DFT results

When (SF3)(BF4) (P63mc) is calculated with BSE on r2SCAN, the S K-edge XLD is 2.12 Mb and the BSE depth of the lowest-energy S K-edge XAS peak below the CBM is 8.1 eV.
We ran linear response in r2SCAN on scandium zirconium nitride (ScZr<sub>2</sub>N<sub>3</sub>) (#164) and found that its electron-phonon interaction constant λ is 0.68.
We ran r2SCAN meta-GGA on CdGeP<sub>2</sub> (#33) and found that its mean atomic volume is 22.5 Å^3/atom. Experiment gives CdGeP2 (I-42d) a volume of 22.15 Å³/atom (diffraction).
We ran r2SCAN meta-GGA on hafnium tantalum carbide (Hf<sub>3</sub>Ta<sub>7</sub>C<sub>6</sub>) (#166) and found that its G is 168 GPa and its elastic modulus (E) is 413 GPa.
When SmHfZr<sub>4</sub>GeNbO<sub>16</sub> (#1) is calculated with an optimally tuned hybrid (remark: 4f levels left out), the calculated E<sub>g</sub> is 5.57 eV.
We ran r2SCAN meta-GGA on Heusler Rh2MnGe (Fm-3m) and found that its ρ<sub>calc</sub> is 10.02 g/cm³ and its total DOS at the Fermi energy is 0.27 per eV per atom.
We ran r2SCAN+rVV10 on the Na-Sn-Bi compound Na<sub>2</sub>SnBi<sub>3</sub> (#31) and found that its ρ<sub>calc</sub> is 7.23 g/cm³, its energy relative to competing phases is 75 meV per atom, its cohesive energy E<sub>c</sub> is 2.41 eV per atom and its total DOS at the Fermi energy is 0.25 per eV per atom.
We ran r2SCAN meta-GGA on SrLaAlHfO6 (R3) (remark: without LO-TO splitting) and found that its highest phonon wavenumber at q = 0 (without LO–TO splitting) is 795 cm⁻¹.
When NaLi2Sn (Fm-3m) (compare: mixture) is calculated with DFT (PBEsol), the PBEsol equilibrium volume is 20.07 Å^3/atom and the formation energy calculated with the PBEsol functional is -0.308 eV per atom.
We ran r2SCAN meta-GGA on NiAs-type FeN (P63/mmc) and found that its mean atomic volume is 8.7 Å^3/atom. In experiments on it, the volume is 7.29 Å³/atom (diffraction).
When In<sub>2</sub>SrAsP (#186) is calculated with r2SCAN+rVV10, the calculated E<sub>g</sub> is 0.45 eV.
When the Pt-Ag-In compound Pt<sub>3</sub>AgIn<sub>6</sub> (#164) is calculated with DFT (PBEsol), the magnetic moment per atom is 0.00 μB per atom.
We ran r2SCAN meta-GGA on SnZn<sub>2</sub>Si<sub>2</sub>As<sub>2</sub>Se (#115) and found that its magnetic moment per atom is 0.00 μB per atom.
When ordered LiTa<sub>0.5</sub>Nb<sub>0.5</sub>IrGa (#160) is calculated with HSE06 hybrid DFT, the calculated E<sub>g</sub> is 1.21 eV.
We ran DFT (PBEsol) on lithium gold germanide (LiAuGe) (#194) and found that its mean atomic volume is 16.3 Å^3/atom.
We ran r2SCAN meta-GGA on a (111)-oriented surface of calcium platinum oxide (CaPt<sub>6</sub>O<sub>8</sub>) (#200) and found that its surface energy σ is 1.65 J/m².
We ran r2SCAN+rVV10 on beryllium aluminum selenide (BeAl<sub>2</sub>Se<sub>4</sub>) (#31) and found that its G is 31 GPa and its elastic modulus (E) is 78 GPa.
We ran r2SCAN meta-GGA on palladium gallium selenide (Pd<sub>5</sub>GaSe) (#123) and found that its calculated E<sub>g</sub> is 0.00 eV.
When rubidium tin phosphide (Rb<sub>5</sub>SnP<sub>3</sub>) (#62) is calculated with r2SCANh, the mean atomic volume is 36.6 Å^3/atom.
When ordered Bi<sub>6</sub>W<sub>0.5</sub>Mo<sub>1.5</sub>TeO<sub>18</sub> (#1) is calculated with a switching path (energies and Berry phases in PBEsol), the ideal polarisation reversal field is 3.8 MV/cm.
We ran r2SCAN meta-GGA on zinc nickel oxide (ZnNi<sub>3</sub>O<sub>7</sub>) (#148) and found that its G is 50 GPa and its elastic modulus (E) is 131 GPa.
We ran r2SCAN meta-GGA on BaGeSi (#62) and found that its heat of formation is -0.53 eV per atom.
We ran r2SCAN meta-GGA on Sr4Ti3TaO12 (Im-3m) and found that its mean atomic volume is 12.3 Å^3/atom.
When Be<sub>2</sub>Si<sub>6</sub>H<sub>11</sub> (#2) is calculated with HSE06 hybrid DFT, the calculated lowest direct bandgap is 3.35 eV.
We ran HSE06 hybrid DFT on Ca<sub>6</sub>CBi<sub>2</sub> (#164) and found that its calculated E<sub>g</sub> is 0.11 eV.
When Ti<sub>4</sub>Li<sub>4</sub>O<sub>7</sub>N (#25) is calculated with r2SCAN meta-GGA, the mean atomic volume is 8.8 Å^3/atom.
We ran r2SCAN meta-GGA on ordered Ta<sub>0.75</sub>Nb<sub>0.25</sub>Tc (#229) and found that its magnetic moment per atom is 0.00 μB per atom.
When Sc2O3 (C2/m) is calculated with r2SCAN meta-GGA, the mean atomic volume is 12.0 Å^3/atom. As measured, Sc2O3 (Ia-3) has a volume of 11.80 Å³/atom (diffraction).
We ran r2SCAN meta-GGA on vanadium oxide (VO<sub>2</sub>) (#14) and found that its bulk modulus is 161 GPa. In experiments on it, the bulk modulus is 194 GPa (monoclinic M1, single crystal, 300 K, single-crystal XRD equation of state).
We ran r2SCAN meta-GGA on calcium yttrium carbide (Ca<sub>2</sub>YC<sub>6</sub>) (#71) and found that its mean atomic volume is 15.0 Å^3/atom.
We ran r2SCAN meta-GGA on ordered Cd<sub>0.5</sub>Zn<sub>0.5</sub>Se (#156) and found that its G is 20 GPa and its elastic modulus (E) is 54 GPa.
When Y<sub>2</sub>NS (#166) is calculated with r2SCAN meta-GGA, the reflectivity difference ΔR between polarisations at λ = 555 nm is 7 points.